DFT results

Crystal & Symmetry & Case & experiment & Functional & Remark & Calculated lowest direct bandgap [eV] \\
\hline
indium sesquioxide & No. 12 & - & In2O3 (cubic bixbyite, Ia-3): band gap 2.7 eV (single crystal, photoemission) & HSE06@PBE & - & 2.224 \\
Be3ZnO4 & No. 121 & - & - & GW (G0W0@PBE) & - & 6.834 \\
beta-YDS & No. 12 & - & - & PBE+U & - & 4.976 \\
CuGaSTe & No. 160 & - & - & PBE & doubtful: the gap is so narrow that the bands may be crossed or inverted & 0.529 \\
ordered SnZr0.5Ti0.5O3 & No. 25 & +3% uniaxial strain along [001], other dimensions held & - & PBE & - & 1.751 \\
NaCl-type barium monoselenide & - & +3.6% uniaxial strain along [111], other dimensions held & unstrained BaSe (NaCl type, Fm-3m): smallest direct gap 3.66 eV (single crystal, 2 K, direct gap at X point) & RPBE & - & 2.289 \\
ilmenite NaSbO3 & R-3 & - & band gap 3.6 eV (ilmenite) & HSE06 & - & 4.397 \\
InGaN2 & P3m1 & +2% biaxial strain in the (0001) plane & In0.5Ga0.5N (alloy, wurtzite, P63mc): band gap 1.75 eV (film, 295 K, optical absorption) & PBE+D3(BJ) & - & 0.334 \\
Li5TaO5 & C2/m & - & - & PBE & - & 3.850 \\
Al2GaP3 & Cc & +3% biaxial strain in the (001) plane, other dimensions held & - & HSE06@PBE & - & 2.518 \\
Al4Ga3As7 & R3m & - & - & PBE & - & 0.773 \\
ordered Sc0.5In0.5N & No. 123 & - & - & HSE06 & - & 2.091 \\
ScYAl2O6 & No. 123 & - & - & optB88-vdW & - & 2.536 \\
cubic indium(III) phosphide & No. 216 & -1% biaxial strain in the (001) plane & unstrained InP (zincblende, F-43m): band gap 1.41 eV (0 K) & GW (G0W0@LDA) & - & 1.017 \\
aluminium telluride & No. 146 & - & Al2Te3 (hexagonal, P63mc): band gap 2.3 eV & LDA & - & 0.712 \\
Ba3SrTa2O9 & P-3m1 & -4.5% biaxial strain in the (0001) plane & - & HSE06@PBE & - & 5.053 \\
gamma-tin(IV) nitride & - & - & band gap 1.6 eV (powder, soft X-ray absorption and emission spectroscopy) & PBEsol & - & 0.468 \\
SnGe6SeTe6 & Cm & +3% uniaxial strain along [100] & - & PBEsol & - & 0.452 \\
wurtzite aluminium antimonide & No. 186 & +1.5% shear strain between [11-20] and [0001] & unstrained AlSb (F-43m): smallest direct gap 2.3 eV & HSE06@PBE & - & 1.581 \\
BaCaSn2O6 & P4/mmm & - & - & PBE0@PBE & - & 3.919 \\
MgZn2S3 & No. 156 & - & - & LDA & - & 2.075 \\
tantalum(V) oxide & No. 65 & -3.6% biaxial strain in the (001) plane & unstrained Ta2O5 (Amm2): band gap 4.0 eV (powder, diffuse reflectance) & LDA & - & 2.566 \\
AlBN2 & No. 160 & -0.5% uniaxial strain along [0001] & - & HSE06@PBE & - & 5.392 \\
caesium arsenide & No. 225 & at 2 GPa & - & LDA & - & 1.051 \\
Be2ZnF6 & No. 21 & - & - & HSE06@PBE & - & 8.438 \\
příbramite (copper antimony diselenide) & - & -1.5% biaxial strain in the (001) plane & - & HSE06 & - & 1.277 \\
InSn2NbO6 & No. 123 & on the lattice of InPb2NbO6 & - & HSE06@PBE & - & 2.724 \\
ordered Cd0.5Zn0.5S0.5Se0.5 & No. 156 & at 6 GPa & Cd0.5Zn0.5S0.5Se0.5 (wurtzite, P63mc): band gap 2.43 eV (film, 300 K, optical transmission) & PBE+D3(BJ) & - & 0.750 \\
Ga2AlP3 & No. 119 & on the lattice of Ga2AlAs3 & - & rSCAN & - & 1.666 \\
BiSbTe2 & No. 156 & -2.4% biaxial strain in the (0001) plane & - & r²SCANh & doubtful: the gap is so narrow that the bands may be crossed or inverted & 0.056 \\
ZnCdGa4O8 & F-43m & -3% biaxial strain in the (001) plane & - & HSE06@PBE & - & 3.658 \\
YGaAl2N4 & Cm & on the lattice of InGaAl2N4 & - & HSE06 & - & 4.282 \\